Computed values

Crystal & Symmetry & System & lab value & Method & Remark & Result \\
\hline
tetragonal YC2 & I4/mmm & -2% uniaxial strain along [001] & unstrained YC2 (I4/mmm): volume 13.95 Å³/atom (diffraction) & PW91 & - & volume per atom 13.7 Å³ per atom \\
KMgAs & P4/nmm, No. 129 & - & - & PBE & doubtful & hole eff. mass (directional harmonic avg.) 0.657 m_e \\
rock-salt ScN & Fm-3m, No. 225 & biaxial ε∥ = -3.6%, (001) plane & unstrained ScN (Fm-3m): volume 11.39 Å³/atom (diffraction) & AM05 & - & volume per atom 10.6 Å³ per atom \\
B1 NbC & - & P = 2 GPa & NbC (NaCl type, Fm-3m) at ambient pressure: Debye temperature 761 K (calorimetric); NbC (fcc, Fm-3m) at ambient pressure: Poisson's ratio 0.21; NbC (rock salt, Fm-3m) at ambient pressure: C44 150 GPa (single crystal) & PBEsol & - & single-crystal elastic constant C44 183.3 GPa; νH 0.221; polycrystalline longitudinal sound velocity 8.903 km/s; transverse wave speed cT in a polycrystalline solid 5.326 km/s; elastic Debye temperature θD 790.5 K \\
ordered Hf0.25Ti0.75B2 & P6/mmm, No. 191 & - & - & PET-OMAD-S (machine-learned potential) & - & ΔHf -1.09 eV/atom \\
rock-salt SrO & - & - & longitudinal speed of sound 5.817 km/s (rock salt, single crystal, 298 K, Hill average from single-crystal constants, ultrasonic pulse), transverse speed of sound 3.43 km/s (rock salt, single crystal, 300 K, Hill average from single-crystal constants, ultrasonic pulse), Debye temperature 438.1 K (rock salt, 298 K, from elastic constants, Hill average of single-crystal elastic constants, ultrasonic pulse) & PBE & - & polycrystalline longitudinal sound velocity 5.688 km/s; transverse wave speed cT in a polycrystalline solid 3.360 km/s; elastic Debye temperature θD 426.6 K \\
fluorite-type PtGa2 & - & biaxial ε∥ = -1%, (110) plane & - & PBE & - & DOS within ~0.2 eV of EF 0.418 states/eV per atom; average electron speed at the Fermi level 9.759 10⁵ m/s; mean in-plane stress (negative in compression) -1.820 GPa \\
rock-salt KBr & Fm-3m & at 6 GPa & KBr (Fm-3m) at ambient pressure: C11 34.5 GPa (293 K); KBr (NaCl type, Fm-3m) at ambient pressure: C12 5.8 GPa (single crystal, 298 K, adiabatic); KBr (cubic, Fm-3m) at ambient pressure: Young's modulus 26.9 GPa (single crystal); KBr (rock-salt, Fm-3m) at ambient pressure: C44 5.1 GPa (single crystal, 293 K); KBr (rocksalt, Fm-3m) at ambient pressure: shear modulus 7.2 GPa & PBEsol & - & GH 11.45 GPa; polycrystalline Young's modulus (Hill) 31.50 GPa; single-crystal elastic constant C11 104.3 GPa; single-crystal elastic constant C12 10.92 GPa; single-crystal elastic constant C44 1.91 GPa \\
InAl2PAs2 & I-4m2, No. 119 & biaxial ε∥ = -0.75%, (001) plane & - & GFN1-xTB (tight binding) & - & E_strain 0.565 meV atom⁻¹; mean in-plane stress (negative in compression) -0.521 GPa \\
AgCuAl & F-43m, No. 216 & - & - & WC & - & DOS within ~0.2 eV of EF 0.381 states/eV per atom; average electron speed at the Fermi level 11.46 10⁵ m/s \\
KYS2 & R-3m, No. 166 & - & - & PBEsol & - & bulk modulus K 47 GPa \\
NaLi2P & Fm-3m, No. 225 & - & - & LDA & - & bulk modulus K 44 GPa \\
calcite (CaCO3) & - & biaxial ε∥ = +1.6%, (0001) plane & - & HSE06@PBE & - & theoretical minimum direct energy gap 7.415 eV \\
HfTiC & R3m, No. 160 & - & - & PBEsol & - & DOS within ~0.2 eV of EF 0.573 states/eV per atom; average electron speed at the Fermi level 3.268 10⁵ m/s \\
In2AlP3 & I-4m2 & - & - & PET-OMAD-S (machine-learned potential) & - & single-crystal elastic constant C44 44.28 GPa; νH 0.295; Vickers hardness HV from an empirical formula 5.094 GPa; polycrystalline longitudinal sound velocity 5.319 km/s; transverse wave speed cT in a polycrystalline solid 2.870 km/s; elastic Debye temperature θD 332.4 K \\
RuNiAl2 & P4/mmm & - & - & PET-OMat-S (machine-learned potential) & - & single-crystal elastic constant C44 104.7 GPa; νH 0.262; polycrystalline longitudinal sound velocity 6.587 km/s; transverse wave speed cT in a polycrystalline solid 3.743 km/s; elastic Debye temperature θD 528.7 K \\
ordered CdS0.5Se0.5 & P-4m2, No. 115 & +1% uniaxial deformation along [001] & - & PBEsol & - & min. optical phonon freq. at Γ (imag. as negative) 48.53 1/cm; κl,avg (300 K) 9.329 W/(m K); in-plane (⊥ c) lattice thermal conductivity at 300 K 9.375 W/(m K); κL,c(300 K) 9.237 W/(m K); isotopically pure lattice thermal conductivity κ_pure at 300 K, averaged over x, y and z 9.618 W/(m K) \\
ordered Zn0.75Cd0.25Te & P-43m, No. 215 & - & - & PBE0 & doubtful: it includes the strain energy of another functional's geometry & excess enthalpy over a mechanical mixture of F-43m CdTe and F-43m ZnTe 8.569 meV atom⁻¹ \\
ordered K0.75Li0.25F & Pm-3m, No. 221 & - & - & PBEsol & doubtful: the cell and its end members may not have kept one structure & excess enthalpy over a mechanical mixture of Fm-3m LiF and Fm-3m KF 160.9 meV atom⁻¹ \\
Hf2MgB6 & R-3m, No. 166 & - & - & PBEsol & - & DOS within ~0.4 eV of EF 0.227 states/eV per atom; GH 212.2 GPa; polycrystalline Young's modulus (Hill) 484.7 GPa; Γ-point frequency of the computational cell's topmost phonon branch 822.5 1/cm; excess enthalpy over a mechanical mixture of P6/mmm MgB2 and P6/mmm HfB2 61.45 meV atom⁻¹; νH 0.142 \\
LaAgSb2 & P4/nmm, No. 129 & P = 4 GPa & - & PBEsol & - & ΔV/V -5.001 % \\
cristobalite-like BPO4 & - & biaxial ε∥ = +1.5%, (001) plane & - & optB86b-vdW & - & conduction-band effective mass 0.58 m_e \\
CO2-V & - & - & - & GLLB-SC & - & theoretical electronic band gap 11.83 eV \\
ZnAl2O4 spinel & - & - & - & HSE06@PBE & - & theoretical electronic band gap 5.95 eV \\
LaRh2Si2 & I4/mmm & - & - & PET-OMAD-S (machine-learned potential) & - & bulk modulus K 131 GPa \\
LiPt5 & P6/mmm, No. 191 & - & - & r²SCAN & - & single-crystal elastic constant C33 410.3 GPa; single-crystal elastic constant C44 67.30 GPa; νH 0.321; polycrystalline longitudinal sound velocity 4.214 km/s; transverse wave speed cT in a polycrystalline solid 2.163 km/s; elastic Debye temperature θD 277.8 K \\
HfZr3Al2C2 & P3m1, No. 156 & - & - & LDA & - & volume per atom 16.5 Å³ per atom \\
WCu & P4/nmm, No. 129 & - & - & PBEsol & - & bulk modulus K 227 GPa \\
ordered Al0.5In0.5N & Cm, No. 8 & - & - & PET-OMAD-S (machine-learned potential) & - & volume per atom 12.8 Å³ per atom \\
ZrNbC & R3m & on the lattice of TiNbC & - & optB88-vdW & - & theoretical electronic band gap 0.00 eV \\
BN & Fmm2, No. 42 & P = 1 GPa & BN (hexagonal layered, P63/mmc): smallest direct gap 6.36 eV (film, 300 K, photocurrent excitation spectroscopy) & GW (G0W0@PBE) & - & theoretical minimum direct energy gap 6.174 eV \\
MoB2 & P6_3/mmc, No. 194 & - & MoB2 (R-3m): bulk modulus 299 GPa (powder, synchrotron XRD in a diamond anvil cell) & PBEsol & - & bulk modulus K 299 GPa \\